Simulation summary

Crystal	Symmetry	System	observed	Method	Remark	Result
double perovskite La₂LiSbO₆(010) surface	-	5.7 Å film	-	HSEsol+SOC	-	electron affinity (EA) 2.41 eV
HgTeCl	P1̄	-	-	PET-OMAD-S+D3(BJ) (machine-learned potential)	-	B_0 32 GPa
VAgAl2	P4/mmm	(110) surface, 7.8 Å film	-	vdW-DF-C09	-	E_vac − E_F 4.22 eV
NbVI6	P-31m	neutral Cu interstitial, 24-atom cell	-	HISS	-	largest single-site spin moment (m_max) 2.715 μB
InPdPt(010) surface	C2/m	6.2 Å film	-	DFT-PBEsol	-	electronic DOS in a window of about ±0.2 eV centered on the Fermi energy 0.511 states/eV per atom
SnIn₆Ca	P4/mmm	point defect Mg_In (site 1 of 2), 1 in 24	-	DFT-HSE06	doubtful	electronic DOS in a window of about ±0.4 eV centered on the Fermi energy 0.378 states/eV per atom
Ga₆Fe₆Hf	Immm	-	-	DFT-r2SCAN	-	lattice parameter a 4.982 angstrom; cell length b 8.438 angstrom; unit-cell edge length c 8.556 angstrom
Al₄NiPtRu₂	R3̄m	-	-	DFT-HSE06	-	electronic DOS in a window of about ±0.4 eV centered on the Fermi energy 0.262 states/eV per atom
HoAu2Si2	I4/mmm	-	-	DFT-PBEsol	-	magnetic moment 0.70 μ_B/atom
CdK₄Cl₆	R3̄c	-	-	DFT-HSE06	-	theoretical max. energy gap near E_F 5.574 eV; theoretical energy separation between the highest filled and lowest empty states 5.574 eV
PtTlAsO₆(112̄0) surface	P312	10.2 Å film	-	DFT-r2SCAN	-	γ_surf 1.45 J/m2
Ru₃MoSi₂(101) surface	P4/mmm	11.0 Å film	-	DFT-HSE06	-	theoretical VBM–CBM gap 0.00 eV
PbAgDy(101̄0) surface	P6₃mc	4.1 Å film	-	DFT-PBEsol	-	theoretical VBM–CBM gap 0.00 eV
Nb(111) surface	Fd3̄m	15.4 Å film	bulk Nb (Im-3m): band gap 0 eV (a metal, no gap)	WC	-	theoretical VBM–CBM gap 0.00 eV
ordered Mg₀.₄Cd₀.₂Zn₀.₄Te	I4̄m2	-	-	HSE03	-	average electron effective mass 0.14 m_0
PtHoSi	Pnma	-	-	MACE-MPA-0 (machine-learned potential)	-	E_form -1.21 eV atom⁻¹
Au₃Pt	R3̄m	-	-	PET-OMat-S (machine-learned potential)	-	E_form 0.00 eV atom⁻¹
MoCrY₂CSi₂(010) surface	Cm	9.3 Å film	-	DFT-r2SCAN	-	mean nearest-neighbour (NN) spacing 2.224 angstrom; slab thickness between the outermost nuclei 7.787 angstrom; minimum distance between any two atoms 1.822 angstrom
UMoC2	Pnma	-	volume 12.54 Å³/atom (diffraction)	DFT-PBEsol	-	average volume per atom 12.2 Å3/atom
PtTaS₂Se₂	Cm	nanosheet, 1 layer	-	r2SCAN+D3(BJ)	doubtful	E_vac − E_F 4.81 eV
GaLuO₃	R3̄c	-	-	DD-r2SCANH	-	theoretical VBM–CBM gap 6.73 eV
ordered ZnS₀.₆Te₀.₄	Cm	neutral point defect Te_Zn (site 2 of 5), 30-atom cell, from the pure elements	-	DFT-r2SCAN	-	E_form 3.41 eV
CsLiCdO2	P-1	-	-	SevenNet-l3i5 (machine-learned potential)	without LO-TO splitting	highest-frequency Γ mode without LO–TO splitting 467 cm⁻¹
ordered HfS₀.₂₅Se₁.₅Te₀.₂₅	P3m1	point defect O_Se (site 6 of 6), 1 in 24	-	rVV10	-	substitution energy -2.72 eV
Ni₃Mn₂Ge	R3̄m	neutral point defect Ni_Ge, 24-atom cell	-	HSEsol	-	electronic DOS in a window of about ±0.4 eV centered on the Fermi energy 0.381 states/eV per atom; spin polarization near the Fermi level -31.88 %; M_tot per cell 40.95 μB; largest single-site spin moment (m_max) 4.290 μB
CoPdAg₂F₆(110) surface	P1̄	9.6 Å film	-	DFT-PBEsol	-	largest single-site spin moment (m_max) 2.827 μB
Ba3BiO	Pm-3m	-	-	vdW-DF3-opt2	doubtful	electronic DOS in a window of about ±0.4 eV centered on the Fermi energy 0.633 states/eV per atom
ZnHg₂S₃	C2	point defect Cd_Hg, 1 in 8	-	DFT-HSE06	-	theoretical max. energy gap near E_F 2.332 eV; theoretical energy separation between the highest filled and lowest empty states 2.332 eV
VHf₂S₆	R3̄	-	-	r2SCAN+rVV10	-	electronic DOS in a window of about ±0.2 eV centered on the Fermi energy 0.362 states/eV per atom; spin polarization near the Fermi level 91.63 %; largest single-site spin moment (m_max) 1.193 μB
TiGe(001) surface	Cmcm	9.2 Å film	-	DFT-r2SCAN	-	E_vac − E_F 3.97 eV
Mg3YCu8	P1	neutral Mg vacancy (next to 12 Cu, 1 Mg and 3 Y), 36-atom cell, from the pure elements	-	DFT-r2SCAN	-	E_form 1.12 eV
NiAsS	P2₁3	neutral point defect Ni_As, 24-atom cell, from the pure elements	-	DFT-PBEsol	-	E_form 1.76 eV